{"compound": "HfZrTi2O8", "space_group": "P2", "system": "V_Ti[0] center (site 2 of 2), 24 atoms/cell", "method": "DFT-PBEsol", "remark": "doubtful", "net spin moment of the cell [μB]": 2.004}
{"compound": "A15 Cr3Si", "experiment": "a = 4.555 Å (A15)", "method": "DFT-PBEsol", "lattice constant a [Å]": 4.464}
{"compound": "Hf2Zr2CN3", "space_group": "P-3m1", "system": "V_Zr[0] center, 32-site supercell, all Δμ = 0 relative to the elemental phases", "method": "DFT-PBEsol", "formation energy [eV]": 5.25}
{"compound": "vacancy-ordered double perovskite Cs2SnCl6(111) slab", "system": "t_film = 17.9 Å", "method": "DFT (LDA)", "electron affinity [eV]": 4.35}
{"compound": "TiGeO4(010) slab", "space_group": "Cmmm", "system": "t_film = 9.6 Å", "method": "DFT-PBEsol", "ionization energy [eV]": 7.48}
{"compound": "Al5GaSb2As4", "space_group": "P3m1", "method": "r2SCAN+D3(BJ)", "electron effective mass [electron masses]": 0.11}
{"compound": "wurtzite SiC", "experiment": "SiC (3C, F-43m): Debye temperature 1200 K", "method": "DFT-PBEsol", "elastic Debye temperature [K]": 1140}
{"compound": "ordered Sn0.25Si0.75", "space_group": "Cmcm", "system": "Si_Sn[0] center, 32 atoms/cell", "method": "DFT-r2SCAN", "mean outward shift of the defect site's first shell of neighbours [Å]": -0.161, "largest shift of a host atom [Å]": 0.174}
{"compound": "1H-CaAlSi", "space_group": "P-6m2", "system": "(11-20) surface, 8.4 Å film", "method": "DFT-PBE", "surface energy [J/m²]": 0.99}
{"compound": "BiSb3Se3Te3", "space_group": "Cm", "system": "2D sheet, layer number N = 1", "method": "MACE-MPA-0+D3(BJ) (machine-learned potential)", "formation energy [eV per atom]": -0.16}
{"compound": "Hg2Zn3S2Se3", "space_group": "Cm", "system": "Al_Hg center (next to 3 S and 1 Se), 1 out of 6", "method": "revPBE", "remark": "doubtful: the moment doesn't fit the electron count, so bands are partly filled on this k-mesh", "calculated gap between filled and empty levels [eV]": 0.000}
{"compound": "BaSrCoMnO5", "space_group": "Pmmm", "method": "DFT-PBE", "mean distance from Ba to its 10 nearest neighbours [Å]": 2.789}
{"compound": "orthorhombic CaCl2(010) slab", "space_group": "Pnnm", "system": "t_film = 6.5 Å", "experiment": "bulk CaCl2 (Pnnm): band gap 10.5 eV (single crystal, XPS and quantum yield)", "method": "r2SCAN+D3(BJ)", "calculated smallest direct gap [eV]": 6.085}
{"compound": "Sr4HfTiZr2O12", "space_group": "P4/m", "method": "DFT-r2SCAN", "volume [Å³ per atom]": 13.4}
{"compound": "SnGeS2Se2", "space_group": "Pm", "system": "sheet, 3 layers", "method": "PBE+D3(BJ)", "mean distance to the nearest neighbour [Å]": 2.524, "height between the outermost atoms [Å]": 14.79, "mean spacing of the layers [Å]": 5.880}
{"compound": "CoNiCu", "space_group": "I4mm", "method": "EAM (force field)", "shear modulus (Hill average) [GPa]": 70.79, "Young's modulus (Hill average) [GPa]": 184.7, "elastic constant C11 [GPa]": 278.8, "elastic constant C12 [GPa]": 64.77, "elastic constant C13 [GPa]": 129.8, "elastic constant C33 [GPa]": 207.6}
{"compound": "TaWN2(100) slab", "space_group": "Pmn2_1", "system": "t_film = 7.6 Å", "method": "DFT-r2SCAN", "remark": "doubtful: it includes the strain energy of another functional's geometry", "surface energy [J/m²]": 1.46}
{"compound": "Ta2C", "space_group": "P-31m", "experiment": "Ta2C (P-3m1): volume 13.77 Å³/atom (293 K, diffraction)", "method": "PET-MAD-S 1.6 (machine-learned potential)", "volume [Å³ per atom]": 13.7}
{"compound": "CsAgO", "space_group": "I4/mmm", "system": "Pb_Ag center, doped with 25% lead", "method": "DFT-PBEsol", "net spin moment of the cell [μB]": 1, "largest spin moment on one atom [μB]": 0.198}
{"compound": "GaAl2PAs2", "space_group": "P3m1", "method": "DFT-PBEsol", "lattice constant a [Å]": 3.963, "lattice constant c [Å]": 9.703}
{"compound": "hexagonal Li3P", "space_group": "P6_3/mmc", "system": "Ge_P center, biaxial ε∥ = +2% on (0001), 12.5% Ge", "method": "DFT (LDA)", "remark": "doubtful", "net spin moment of the cell [μB]": 0.067, "largest spin moment on one atom [μB]": 0.008}
{"compound": "ordered Sb2Se0.5Te2.5", "space_group": "C2/m", "system": "2D sheet, layer number N = 1", "method": "PBE+D3(BJ)", "calculated band gap [eV]": 0.63}
{"compound": "ScLiSn", "space_group": "F-43m", "system": "Cd_Li center, 1 out of 8", "method": "DFT-PBE", "substitution energy [eV]": 0.33}
{"compound": "Co3Fe3P4", "space_group": "Pmm2", "method": "DFT-PBE", "density of states within about 0.4 eV of the Fermi level [states/eV per atom]": 0.818, "spin polarisation near the Fermi level [%]": -55.11, "largest spin moment on one atom [μB]": 1.505}
{"compound": "PtSeTe", "space_group": "P3m1", "system": "Pt_Se[0] center, 27 atoms/cell", "method": "DFT-PBE", "density of states within about 0.4 eV of the Fermi level [states/eV per atom]": 0.297}
{"compound": "SnSiO4", "space_group": "P-421m", "system": "(001) surface, 11.9 Å film", "method": "HSE03", "calculated band gap [eV]": 1.41}
{"compound": "PdNi4", "space_group": "R-3m", "method": "MACE-MPA-0 (machine-learned potential)", "remark": "without LO-TO splitting", "highest zone-center phonon [cm⁻¹]": 268}
{"compound": "LiMn2InTe4", "space_group": "I-42m", "system": "V_Mn[0] center, 32-site supercell, all Δμ = 0 relative to the elemental phases", "method": "optB88-vdW", "remark": "doubtful: it includes the strain energy of another functional's geometry", "formation energy [eV]": 1.25}
{"compound": "ordered Zr0.4Ti0.6", "space_group": "Cm", "system": "Nb_Ti center (site 2 of 6), 1 out of 18", "method": "MACE-MPA-0 (machine-learned potential)", "substitution energy [eV]": 0.12}
{"compound": "CuZn", "space_group": "R-3m", "experiment": "CuZn (Pm-3m): volume 12.77 Å³/atom (diffraction)", "method": "DFT-PBEsol", "volume [Å³ per atom]": 12.4}
{"compound": "ordered Sn0.25Si0.75C", "space_group": "P-43m", "system": "Al_Sn center, 1 out of 4", "method": "DFT-PBEsol", "lattice constant a [Å]": 4.497, "mean distance from the doped site to its 4 nearest neighbours [Å]": 1.987, "change in volume per atom [%]": -1.739}
{"compound": "ordered GaAs0.5Sb0.5(11-20) slab", "space_group": "P3m1", "system": "t_film = 10.6 Å", "method": "LAK", "ionization energy [eV]": 4.96}